{"formula": "Cs2PdS2", "sg": "Immm", "case": "(010) face, 14.7 Å thick film", "xc": "r²SCAN", "calculated E_g^dir [eV]": 1.054}
{"formula": "Pb4Cd2S3Se3", "sg": "C2/m", "xc": "HSE06", "calculated E_g^dir [eV]": 1.162, "orientationally averaged effective hole mass (harmonic average) [m_0]": 0.258}
{"formula": "LiSrP", "sg": "P63/mmc", "case": "(11-20) surface, 4.3 Å film", "xc": "GW (G0W0@r2SCAN)", "calculated E_g^dir [eV]": 1.633}
{"formula": "K2Li2HfSe4", "sg": "C2/m", "case": "(010) face, 8.0 Å thick film", "xc": "N12-SX", "calculated E_g^dir [eV]": 2.602}
{"formula": "orthorhombic perovskite zinc metagermanate", "xc": "HSEsol", "calculated E_g^dir [eV]": 3.945}
{"formula": "cotunnite hafnium dioxide", "case": "(010) face, 9.9 Å thick film", "xc": "PBEsol", "calculated E_g^dir [eV]": 3.827, "experiment": "bulk HfO2 (phase not stated): smallest direct gap = 5.9 eV"}
{"formula": "alpha-ZrI2", "sg": "P21/m", "case": "sheet, 1 layer", "xc": "LDA", "calculated E_g^dir [eV]": 0.551, "experiment": "bulk ZrI2 (α (β-MoTe2 type), P21/m): band gap = 0.1 eV (approximate, electrical)"}
{"formula": "Mg2AgAlS4", "sg": "I-42m", "case": "(100) face, 11.3 Å thick film", "xc": "PBEsol", "calculated E_g^dir [eV]": 1.744}
{"formula": "WTiO4", "sg": "P2_1", "case": "(001) face, 10.1 Å thick film", "xc": "HISS+SOC", "calculated E_g^dir [eV]": 0.916}
{"formula": "Al2B3P4As", "sg": "R3m", "case": "(11-20) face, 5.2 Å thick film", "xc": "HSE06", "remark": "doubtful: the cells may differ in a second way, such as a distortion that only some of them made, so their differences needn't come from the stated change", "calculated E_g^dir [eV]": 0.321}
{"formula": "LaCN2F", "sg": "Cmcm", "xc": "sX-LDA", "calculated E_g^dir [eV]": 3.629}
{"formula": "Sb2SeTe2", "sg": "P2_1/m", "case": "two-dimensional crystal, layer number N = 1", "xc": "HSE06+D3", "calculated E_g^dir [eV]": 1.294, "experiment": "bulk Sb2SeTe2 (alloy, R-3m): band gap = 0.38 eV (4.2 K, infrared transmission)"}
{"formula": "BaSiF6 (barium silicofluoride)", "sg": "Fm-3m", "case": "(110) face, 12.1 Å thick film", "xc": "rev-vdW-DF2", "calculated E_g^dir [eV]": 4.651}
{"formula": "CaZnO2", "sg": "Pnma", "case": "(001) face, 10.7 Å thick film", "xc": "HISS", "calculated E_g^dir [eV]": 4.332}
{"formula": "GeBi2Se4", "sg": "R3m", "case": "two-dimensional crystal, layer number N = 1", "xc": "HSE06", "calculated E_g^dir [eV]": 0.788}
{"formula": "Hf3S4Se2", "sg": "P31m", "xc": "HSEsol", "calculated E_g^dir [eV]": 2.329}
{"formula": "Cd2ZnSe3", "sg": "Imm2", "case": "(010) surface, 18.9 Å film", "xc": "r²SCAN", "calculated E_g^dir [eV]": 1.503, "experiment": "bulk Cd2ZnSe3 (alloy, P63mc): band gap = 1.99 eV (295 K, photoluminescence)"}
{"formula": "ordered In0.5GaAl0.5Se3", "sg": "C2/c", "xc": "PBEsol", "calculated E_g^dir [eV]": 0.330}
{"formula": "Ca2AsI", "sg": "R-3m", "case": "(11-20) face, 6.5 Å thick film", "xc": "GW (G0W0@r2SCAN)", "calculated E_g^dir [eV]": 2.350}
{"formula": "AgInSe2 (AISe)", "sg": "R3m", "case": "(11-20) face, 4.3 Å thick film", "xc": "HSE03", "calculated E_g^dir [eV]": 2.604, "experiment": "bulk AgInSe2 (chalcopyrite, I-42d): band gap = 1.24 eV"}
{"formula": "BaAlSnH", "sg": "P3m1", "case": "(11-20) face, 9.1 Å thick film", "xc": "HISS", "calculated E_g^dir [eV]": 0.991}
{"formula": "Mg2Pb3S4Se", "sg": "R-3m", "case": "(11-20) surface, 6.0 Å film", "xc": "HSE06", "calculated E_g^dir [eV]": 0.776}
{"formula": "Al2BAs3", "sg": "Imm2", "case": "(010) face, 17.1 Å thick film", "xc": "r²SCAN", "calculated E_g^dir [eV]": 1.126}
{"formula": "ordered Cs0.6Rb0.4I", "sg": "C2/m", "case": "(100) face, 22.9 Å thick film", "xc": "HSE06", "calculated E_g^dir [eV]": 3.818}